| compound | symmetry | case | method | Pourbaix decomposition energy at pH 7 and 1.23 V [eV per atom] | atomic fraction lost to dissolution or gas evolution at pH 7 and 1.23 V (excluding O and H) [%] | volume ratio of oxygen-containing solid products to the parent phase at pH 7 and 1.23 V |
|---|---|---|---|---|---|---|
| wolframite-type manganese molybdate | P2/c | pH: 7 | a Pourbaix diagram (r²SCAN+U, with tabulated energies of ions and oxides) | 0.15 | 50 | 0.4 |
| EuBi2O4Cl | P4/mmm | pH: 7 | a Pourbaix diagram (r²SCAN+rVV10, with tabulated energies of ions and oxides) | 0.00 | 0.0 | 0.0 |
| Co3Mn2O6(OH)4 | Cm | pH: 7 | a Pourbaix diagram (r²SCAN+rVV10, with tabulated energies of ions and oxides) | 0.00 | 0.0 | 0.0 |
| barium nickel tungstate | Fm-3m | pH: 7 | a Pourbaix diagram (r²SCAN+U, with tabulated energies of ions and oxides) | 0.18 | 100 | 0.0 |
| NaBa2IO6 | Fm-3m | pH: 7 | a Pourbaix diagram (r²SCAN, with tabulated energies of ions and oxides) | 0.13 | 100 | 0.0 |
| zirconium phosphite | P-3 | pH: 7 | a Pourbaix diagram (r²SCAN+rVV10, with tabulated energies of ions and oxides) | 0.61 | 67 | 0.3 |
| WC-type vanadium nitride | - | pH: 7 | a Pourbaix diagram (r²SCAN, with tabulated energies of ions and oxides) | 3.30 | 100 | 0.0 |